ordered Hf<sub>0.5</sub>Zr<sub>0.5</sub>Se<sub>0.5</sub>S<sub>2.5</sub> [Pm, monoclinic] by r2SCAN+D4 -> volume 22 Å³/atom
ZrWRe [Imma] by r²SCAN -> volume 18 Å³/atom
Sr<sub>3</sub>Al<sub>8</sub> [Immm, orthorhombic] by r²SCAN -> volume 25 Å³/atom
CuZnGaSe<sub>3</sub> [Cm, monoclinic] by r2SCAN+rVV10 -> volume 22 Å³/atom
Ca<sub>3</sub>Bi<sub>2</sub>O [Cmcm, orthorhombic] by r²SCAN -> volume 27 Å³/atom
Ba<sub>5</sub>NbN<sub>5</sub> [Pbcm, orthorhombic] by r²SCAN -> volume 22 Å³/atom
Gd<sub>5</sub>C<sub>2</sub>Cl<sub>9</sub> [P2<sub>1</sub>/c, monoclinic] by r²SCAN -> volume 27 Å³/atom
ordered Cd<sub>0.6</sub>Zn<sub>0.4</sub>Te<sub>0.2</sub>Se<sub>0.8</sub> [C2, monoclinic] by r2SCAN+rVV10 -> volume 27 Å³/atom
Mn<sub>2</sub>V<sub>3</sub>O<sub>8</sub> [C2/m, monoclinic] by r2SCAN+rVV10 -> volume 11 Å³/atom
Cs<sub>4</sub>PaO<sub>5</sub> [I4, tetragonal] by r²SCAN -> volume 25 Å³/atom
Ca<sub>2</sub>MgO<sub>3</sub> [P-3m1, trigonal] by r2SCAN0 -> volume 12 Å³/atom
AgGeSiP<sub>3</sub> [Cc, monoclinic] by r2SCAN+rVV10 -> volume 20 Å³/atom
Li<sub>2</sub>BaGeS<sub>4</sub> [I-42m, tetragonal] by HSE -> volume 23 Å³/atom
Mn<sub>3</sub>O<sub>2</sub>F<sub>4</sub> [P4<sub>2</sub>/mnm, tetragonal] by r²SCAN -> volume 12 Å³/atom
Ba<sub>2</sub>Rh<sub>3</sub>Sn [R-3m, rhombohedral] by r2SCAN+rVV10 -> volume 22 Å³/atom
Cu<sub>4</sub>HfTe<sub>4</sub> [I-42m, tetragonal] by HSEsol -> volume 24 Å³/atom
K<sub>3</sub>ScSi<sub>2</sub>O<sub>7</sub> [P6<sub>3</sub>/mmc, hexagonal] by PBE0 -> volume 14 Å³/atom; vs expt.: volume 14.28 Å³/atom (diffraction)
Ti<sub>6</sub>SnSb [Pm-3, cubic] by GGA-PBEsol -> volume 17 Å³/atom
Ca3ZnAl [Cmcm] by vdW-DF-cx -> volume 28 Å³/atom
Tl2MnSnTe4 [I-42m] by r²SCAN -> volume 33 Å³/atom; vs expt.: volume 31.72 Å³/atom (175 K, diffraction)
PuPdSi<sub>3</sub> [I4mm, tetragonal] by r²SCAN -> volume 17 Å³/atom
HgCd<sub>2</sub> [I4/mmm, tetragonal] by GGA-PBEsol -> volume 22 Å³/atom
CaIrF<sub>6</sub> [R-3, rhombohedral] by r²SCAN -> volume 15 Å³/atom
ordered HgTe<sub>0.75</sub>S<sub>0.25</sub> [P-4m2, tetragonal] by HSE -> volume 33 Å³/atom